HSE06 predicts that C14H8O3 (space group C2/c) has a calculated band-gap energy of 2.82 eV.
HSE06 predicts that AuCa$_{2}$NRu (space group No. 123) has a calculated band-gap energy of 0.00 eV.
r²SCAN+rVV10 gives AtCl$_{4}$Cs$_{5}$ (space group No. 87) a calculated band-gap energy of 4.13 eV.
r²SCAN predicts that Ga$_{3}$GeMn$_{6}$Ru$_{6}$ (space group No. 166) has a calculated band-gap energy of 0.00 eV.
HSE06 gives copper aluminium ditelluride (space group No. 6) a calculated band-gap energy of 1.51 eV. Experimentally, CuAlTe2 (I-42d) has a band gap of 2.06 eV.
HSE06 gives GaInS$_{3}$TeZn (space group No. 1) a calculated band-gap energy of 2.43 eV.
HSE06 predicts that AlH$_{6}$NaRb$_{2}$ (space group No. 225) has a calculated band-gap energy of 3.31 eV.
HSE06 predicts that BaF$_{8}$Li$_{2}$Np (space group No. 5) has a calculated band-gap energy of 4.04 eV.
HSE06 gives Ca8Ru3N8 (space group C2/m) a calculated band-gap energy of 0.72 eV.
HSE06 gives AgF$_{8}$Li$_{2}$Rh (space group No. 65) a calculated band-gap energy of 2.06 eV.
HSE06 predicts that CeHo$_{3}$Na$_{4}$S$_{8}$ (space group No. 166) (remark: 4f levels left out) has a calculated band-gap energy of 2.77 eV.
HSE06 predicts that Fe$_{2}$HfSn (space group No. 225) has a calculated band-gap energy of 0.00 eV.